| formula | space group | observed | functional | result |
|---|---|---|---|---|
| Nb2Se8I | I422, no. 97 | - | PET-MAD-S 1.6 (machine-learned potential) | C44 3.70 GPa |
| rock-salt InAs | Fm-3m | InAs (F-43m): Poisson's ratio = 0.3, longitudinal speed of sound = 4.2 km/s, transverse speed of sound = 2.35 km/s; InAs (sphalerite, F-43m): Debye temperature = 249 K (0 K) | revPBE+D3(BJ) | C44 18.02 GPa; Poisson's ratio (Hill) 0.310; isotropic aggregate VP 4.061 km s⁻¹; transverse sound velocity vt of the polycrystalline aggregate 2.130 km s⁻¹; θD from elastic constants 252.1 K |
| Mg2Zn2Se3Te | P3m1, no. 156 | - | PET-MAD-S 1.6 (machine-learned potential) | C44 15.81 GPa; Poisson's ratio (Hill) 0.316; isotropic aggregate VP 4.168 km s⁻¹; transverse sound velocity vt of the polycrystalline aggregate 2.163 km s⁻¹; θD from elastic constants 243.1 K |
| FePt4Ni3 | P4mm | - | EAM (force field) | C44 93.00 GPa; Poisson's ratio (Hill) 0.375; isotropic aggregate VP 4.201 km s⁻¹; transverse sound velocity vt of the polycrystalline aggregate 1.878 km s⁻¹; θD from elastic constants 270.6 K |
| Hg2ZnS2Se | P3m1 | - | PET-OMAD-S (machine-learned potential) | C44 17.34 GPa; Poisson's ratio (Hill) 0.358; isotropic aggregate VP 3.447 km s⁻¹; transverse sound velocity vt of the polycrystalline aggregate 1.620 km s⁻¹; θD from elastic constants 187.6 K |
| fcc Al | - | C44 = 28.5 GPa (cubic, single crystal, 298 K), plasma energy = 14.8 eV, product of resistivity and mean free path = 7.6 10⁻¹⁶ Ω m² (single crystal, by Fuchs' model, residual resistivity against thickness), Poisson's ratio = 0.33 (cast), longitudinal speed of sound = 6300 m/s (293 K), transverse speed of sound = 3040 m/s (298 K, rolled) | GGA-PBE | C44 36.70 GPa; unscreened plasma energy averaged over polarisation directions 12.45 eV; mean ρ0 × λ over crystal directions 5.039 10⁻¹⁶ Ω m²; Poisson's ratio (Hill) 0.317; isotropic aggregate VP 6.713 km s⁻¹; transverse sound velocity vt of the polycrystalline aggregate 3.476 km s⁻¹ |
| Sc2RuFeO6 | R3, no. 146 | - | PET-OMat-S (machine-learned potential) | C44 57.10 GPa; Poisson's ratio (Hill) 0.354; isotropic aggregate VP 7.033 km s⁻¹; transverse sound velocity vt of the polycrystalline aggregate 3.345 km s⁻¹; θD from elastic constants 499.0 K |
| ZrSn4S8Se2 | P3m1, no. 156 | - | PET-MAD-S 1.6+D3(BJ) (machine-learned potential) | C44 10.16 GPa |